Simulation summary

Formula & Symmetry & Case & measured & Theory & Remark & Result \\
\hline
Zr$_3$C$_2$ & #194 & - & - & LDA & - & density of electronic states g(E) within roughly 0.2 eV on either side of the Fermi level 0.255 states/eV per atom \\
vaterite calcium carbonate (Ama2 model) & - & at 10 GPa & - & LDA & - & calculated smallest direct gap 4.842 eV \\
SnGe$_9$Si$_6$ & #156 & -0.5% uniaxial strain along [0001] & - & PET-MAD-S 1.6 (machine-learned potential) & - & volume per atom 22.4 Å3/atom \\
Bi$_2$NbTa & #5 & - & - & PBEsol & - & volume per atom 22.7 Å3/atom \\
NbTaK$_2$O$_6$ & #160 & -4.5% biaxial strain in the (11-20) plane, other dimensions held & unstrained KTa0.5Nb0.5O3 (alloy): band gap 3.6 eV & PBE0@PBE & - & calculated electronic band gap 4.50 eV \\
GeSi$_5$ & #156 & - & - & GFN1-xTB (tight binding) & - & calculated smallest direct gap 1.042 eV \\
Ge$_3$Si & #187 & +2% uniaxial strain along [0001], other dimensions held & - & GFN1-xTB (tight binding) & without LO-TO splitting & highest optical phonon frequency at Γ 340 cm-1 \\
CdIn2GeO6 & P-6m2 & - & - & SCAN & - & density of electronic states g(E) within roughly 0.2 eV on either side of the Fermi level 0.078 states/eV per atom \\
α-Ga$_4$GeO$_8$ & #12 & - & - & PBE+D3(BJ) & - & O-site bond distance averaged over the first neighbor shell 1.941 Å \\
Sn$_3$La$_5$ & #193 & on the lattice of La5Pb3 & - & PBE & - & density of electronic states g(E) within roughly 0.4 eV on either side of the Fermi level 1.100 states/eV per atom \\
MoWSe4 & P-6m2 & - & - & PBE+D3(BJ) & - & volume per atom 19.8 Å3/atom \\
TaSbO$_5$ & #6 & - & - & r²SCAN & - & hole eff. mass (directional harmonic avg.) 2.056 m_0 \\
Ba$_3$CdTa$_2$O$_9$ (barium cadmium tantalate) & #164 & +1.5% biaxial strain in the (0001) plane & unstrained Ba3CdTa2O9 (P-3m1): a = 5.88, c = 7.21 Å (powder XRD) & PBE & - & a 6.040 Å; unit-cell parameter c 7.276 Å; density 7.443 g/cm3; average nearest-neighbor distance ⟨d$_{NN}$⟩ 2.209 Å; minimum distance from Ba to its nearest neighbors 2.952 Å; longest Ba bond length in the first coordination shell 3.026 Å \\
MgO (magnesium oxide) & #166 & +0.5% biaxial strain in the (0001) plane & - & PBEsol & - & perpendicular strain ε$_⊥$ along the (0001) normal -0.134 % \\
InSe (indium monoselenide) & - & freestanding sheet, +2.4% biaxial strain in its plane & - & HSE06 & - & ionization potential (IP) 6.33 eV \\
TiZrN$_2$ & #187 & +1.5% biaxial strain in the (0001) plane & - & PBE & - & calculated electronic band gap 0.00 eV \\
Ga$_2$PAs & #156 & +3% biaxial strain in the (0001) plane & - & PET-OMAD-S (machine-learned potential) & - & strain energy per atom 18.74 meV/atom; mean in-plane stress (negative in compression) 4.466 GPa \\
LuTaO$_4$ (lutetium tantalate) & #119 & - & - & MACE-MPA-0 (machine-learned potential) & without LO-TO splitting & highest optical phonon frequency at Γ 670 cm-1 \\
Ni$_7$Cu & #225 & - & - & PBEsol & - & C44 142.9 GPa; highest spin moment of any atom 0.626 Bohr magnetons; Voigt-Reuss-Hill Poisson ratio ν$_{VRH}$ 0.307; isotropic aggregate V$_P$ 6.117 km s⁻¹; isotropic aggregate V$_S$ 3.229 km s⁻¹; θ$_D$ from the mean sound velocity 491.1 K \\
ScInO$_3$ & #194 & at 3 GPa & - & PET-OMAD-S+D3(BJ) (machine-learned potential) & without LO-TO splitting & highest optical phonon frequency at Γ 670 cm-1 \\
NbRbSe$_3$ & #38 & - & - & SevenNet-l3i5 (machine-learned potential) & - & Voigt–Reuss–Hill shear modulus 12.03 GPa; Hill-averaged Young's modulus 33.10 GPa; Voigt-Reuss-Hill Poisson ratio ν$_{VRH}$ 0.375; isotropic aggregate V$_P$ 3.536 km s⁻¹; isotropic aggregate V$_S$ 1.580 km s⁻¹; θ$_D$ from the mean sound velocity 173.5 K \\
ordered In0.5Ga0.25Al0.25Sb0.25As0.75 & Cm, No. 8 & [100] axis strained uniaxially by -3% & - & LDA & - & volume per atom 26.0 Å3/atom \\
orthorhombic perovskite barium titanate & - & - & refractive index 2.395 (orthorhombic, at 589 nm, least principal value); BaTiO3 (P4mm): electronic permittivity 5.8 (square of refractive index) & PBEsol & - & lowest ω$_{opt}$(Γ) (< 0 if imaginary) -73.70 cm-1; average high-frequency dielectric constant 6.135; directionally averaged long-wavelength refractive index 2.477 \\
TiHf$_3$N$_4$ & #166 & +2% biaxial strain in the (0001) plane & - & PET-MAD-S 1.6 (machine-learned potential) & - & volume per atom 11.4 Å3/atom \\
GaTaO$_4$ (gallium tantalate) & #36 & +2% biaxial strain in the (010) plane & - & PBE & - & a 3.802 Å; lattice constant b 15.84 Å; unit-cell parameter c 5.275 Å; density 6.577 g/cm3; average nearest-neighbor distance ⟨d$_{NN}$⟩ 1.912 Å; minimum distance from Ga to its nearest neighbors 1.876 Å \\
matlockite (PbFCl) & P4/nmm & -0.75% biaxial strain in the (001) plane & - & LDA & without LO-TO splitting & highest optical phonon frequency at Γ 308 cm-1 \\
SiGe & #51 & -1% biaxial strain in the (010) plane & - & PBE & - & volume per atom 21.7 Å3/atom \\
TaNb2N3 & Cm & -1.5% biaxial strain in the (001) plane & - & PBE & - & a 7.604 Å; lattice constant b 2.913 Å; unit-cell parameter c 5.928 Å; density 10.57 g/cm3; average nearest-neighbor distance ⟨d$_{NN}$⟩ 2.202 Å; minimum distance from N to its nearest neighbors 2.199 Å \\
tetragonal Nb$_5$Ge$_3$ & - & -1% biaxial strain in the (001) plane & unstrained Nb5Ge3 (W5Si3 type, I4/mcm): a = 10.146, c = 5.136 Å, density 8.55 g/cm³ (X-ray density) & r²SCAN & - & a 6.616 Å; unit-cell parameter c 12.12 Å; density 8.546 g/cm3; average nearest-neighbor distance ⟨d$_{NN}$⟩ 2.616 Å; minimum distance from Nb to its nearest neighbors 2.577 Å; longest Nb bond length in the first coordination shell 3.205 Å \\
Zr$_2$SrBaO$_6$ & #225 & - & - & PBEsol & - & volume per atom 14.4 Å3/atom \\
WTiCAl & #160 & - & - & r²SCAN & - & density of electronic states g(E) within roughly 0.2 eV on either side of the Fermi level 0.600 states/eV per atom; ⟨v$_F$⟩ 3.383 10⁵ m/s \\
Mn5Si3-type Zr5Si3 & P63/mcm & - & - & PBE+rVV10L & - & density of electronic states g(E) within roughly 0.4 eV on either side of the Fermi level 0.513 states/eV per atom \\